Simulation summary

[GGA-PBE] FePtSb in P-62m, at 6 GPa (remark: doubtful): lattice parameter a = 7.538 angstrom
[GGA-PBEsol] ordered Mg0.25Cd0.75Te in Cm, -1.2% biaxial strain in the (010) plane: lattice parameter a = 16.71 angstrom, b-axis length = 4.629 angstrom, c = 7.803 angstrom, ρ_calc = 5.426 g/cm^3, mean NN distance = 2.781 angstrom, shortest center-to-vertex distance in the Cd coordination polyhedron = 2.786 angstrom
[PBE+D3(BJ)] ordered GaTe0.25Se0.75 in P3m1, -1.5% uniaxial strain along [1-100]: lattice parameter a = 3.820 angstrom, c = 16.10 angstrom, ρ_calc = 5.202 g/cm^3, mean NN distance = 2.485 angstrom, shortest center-to-vertex distance in the Se coordination polyhedron = 2.491 angstrom, largest Se–ligand distance in the first coordination shell = 2.505 angstrom
[GGA-PBEsol] PdNiGe2 in Pmn21: lattice parameter a = 3.484 angstrom, b-axis length = 5.578 angstrom, c = 5.992 angstrom, ρ_calc = 8.852 g/cm^3, mean NN distance = 2.406 angstrom, shortest center-to-vertex distance in the Ge coordination polyhedron = 2.400 angstrom
[GGA-PBEsol] PtNiGa2 in P4/mmm, +2.4% biaxial strain in the (001) plane: lattice parameter a = 3.088 angstrom, c = 5.630 angstrom, ρ_calc = 12.16 g/cm^3, mean NN distance = 2.571 angstrom, shortest center-to-vertex distance in the Ni coordination polyhedron = 2.543 angstrom, largest Ni–ligand distance in the first coordination shell = 2.543 angstrom
[GGA-PBEsol] ordered Ge1.5Si1.5N4 in R3, -2.4% uniaxial strain along [0001]: lattice parameter a = 9.419 angstrom, c = 5.618 angstrom, ρ_calc = 4.780 g/cm^3, mean NN distance = 1.759 angstrom, shortest center-to-vertex distance in the Ge coordination polyhedron = 1.810 angstrom, largest Ge–ligand distance in the first coordination shell = 1.844 angstrom
[GGA-PBEsol] AlTaO4 in Cmc21, +0.75% biaxial strain in the (001) plane: lattice parameter a = 3.652 angstrom, b-axis length = 16.07 angstrom, c = 4.885 angstrom, ρ_calc = 6.302 g/cm^3, mean NN distance = 1.844 angstrom, shortest center-to-vertex distance in the Al coordination polyhedron = 1.804 angstrom; vs observed: unstrained AlTaO4 (alumotantite, Pbcn): density = 7.47 g/cm³
[r²SCAN] ordered Sn0.5Ge0.5O2 in Pnc2, -1.5% biaxial strain in the (001) plane: lattice parameter a = 4.932 angstrom, b-axis length = 4.489 angstrom, c = 5.626 angstrom, ρ_calc = 6.808 g/cm^3, mean NN distance = 1.879 angstrom, shortest center-to-vertex distance in the O coordination polyhedron = 1.840 angstrom
[PBE+D3(BJ)] NbS2 in P63/mmc, at 8 GPa: lattice parameter a = 3.227 angstrom, c = 11.18 angstrom, ρ_calc = 5.172 g/cm^3, mean NN distance = 2.433 angstrom, minimum nearest-neighbour distance for Nb = 2.433 angstrom; vs observed: NbS2 (P63/mmc) at ambient pressure: a = 3.33, c = 11.95 Å (X-ray diffraction); NbS2 (hexagonal, P63/mmc) at ambient pressure: density = 4.41 g/cm³
[GGA-PBE] FeCoB2 in Pmn21, -0.75% biaxial strain in the (001) plane: lattice parameter a = 2.968 angstrom, b-axis length = 5.277 angstrom, c = 3.984 angstrom, ρ_calc = 7.258 g/cm^3, mean NN distance = 1.957 angstrom, shortest center-to-vertex distance in the B coordination polyhedron = 1.804 angstrom
[GGA-PBEsol] LiBaP in P-62m: lattice parameter a = 7.553 angstrom, c = 4.522 angstrom, ρ_calc = 3.908 g/cm^3, mean NN distance = 2.990 angstrom, shortest center-to-vertex distance in the Li coordination polyhedron = 2.879 angstrom, largest Li–ligand distance in the first coordination shell = 3.556 angstrom
[GGA-PBE] MnV2O6 in C2/m: lattice parameter a = 10.06 angstrom, b-axis length = 3.494 angstrom, c = 7.040 angstrom, ρ_calc = 3.417 g/cm^3, mean NN distance = 1.758 angstrom, angle β between the conventional lattice vectors a and c = 96.92 °
[PBE+U] Gd3Hg4Ge in I4/mcm: lattice parameter a = 8.165 angstrom, c = 12.18 angstrom
[GGA-PBEsol] KCuWN2 in P-4m2: lattice parameter a = 3.664 angstrom, c = 6.151 angstrom, ρ_calc = 6.324 g/cm^3, mean NN distance = 2.195 angstrom
[GGA-PBE] NaH6TeO6F in R3: lattice parameter a = 6.125 angstrom, c = 13.50 angstrom, ρ_calc = 3.084 g/cm^3, mean NN distance = 1.202 angstrom, shortest center-to-vertex distance in the F coordination polyhedron = 1.504 angstrom, largest F–ligand distance in the first coordination shell = 1.504 angstrom
[GGA-PBEsol] AlN, -1.6% uniaxial strain along [11-20]: lattice parameter a = 3.112 angstrom, c = 5.000 angstrom, ρ_calc = 3.280 g/cm^3, mean NN distance = 1.883 angstrom, shortest center-to-vertex distance in the N coordination polyhedron = 1.883 angstrom, largest N–ligand distance in the first coordination shell = 1.902 angstrom; vs observed: unstrained AlN (point group 6mm, P63mc): density = 3.26 g/cm³; unstrained AlN (wurtzite, P63mc): a = 3.112 Å (300 K)
[GGA-PBE] LiBS2 in R3m: lattice parameter a = 3.377 angstrom, c = 18.74 angstrom, ρ_calc = 2.204 g/cm^3, mean NN distance = 1.976 angstrom
[GGA-PBEsol] Ir3Co in Cmmm, +0.75% biaxial strain in the (001) plane: lattice parameter a = 5.347 angstrom, b-axis length = 7.544 angstrom, c = 2.666 angstrom, ρ_calc = 19.62 g/cm^3, mean NN distance = 2.666 angstrom, shortest center-to-vertex distance in the Co coordination polyhedron = 2.666 angstrom
[GGA-PBE] orthorhombic tridymite (SiO2) in C2221, -0.5% uniaxial strain along [100]: lattice parameter a = 5.008 angstrom, b-axis length = 8.900 angstrom, c = 8.375 angstrom, ρ_calc = 2.138 g/cm^3, mean NN distance = 1.621 angstrom, shortest center-to-vertex distance in the Si coordination polyhedron = 1.616 angstrom; vs observed: SiO2 (C2221): a = 5.034, b = 8.755, c = 8.212 Å (diffraction, on the paper's own axes); unstrained SiO2 (α-tridymite, C2221): density = 2.26 g/cm³
[GGA-PBEsol] ordered Al0.75In0.25 in I4/mmm: lattice parameter a = 4.231 angstrom, c = 8.328 angstrom, ρ_calc = 4.361 g/cm^3, mean NN distance = 2.968 angstrom
[r²SCAN+rVV10] NbW2MoS8 in P-6m2: lattice parameter a = 3.211 angstrom, c = 24.76 angstrom, ρ_calc = 6.104 g/cm^3, mean NN distance = 2.422 angstrom
[GGA-PBE] AgGaSi in F-43m: lattice parameter a = 6.125 angstrom, ρ_calc = 5.946 g/cm^3, mean NN distance = 2.652 angstrom
[r²SCAN] pyrite-type RuS2, at 6 GPa: lattice parameter a = 5.575 angstrom, ρ_calc = 6.332 g/cm^3, mean NN distance = 2.222 angstrom; vs observed: RuS2 (pyrite, Pa-3) at ambient pressure: a = 5.59 Å, density = 6.248 g/cm³ (298 K, X-ray diffraction)
[GGA-PBE] ordered PbSi0.5Ge1.5 in P3m1, +3% biaxial strain in the (0001) plane: lattice parameter a = 4.463 angstrom, c = 10.60 angstrom, ρ_calc = 5.997 g/cm^3, mean NN distance = 2.653 angstrom, shortest center-to-vertex distance in the Pb coordination polyhedron = 2.732 angstrom, largest Pb–ligand distance in the first coordination shell = 2.769 angstrom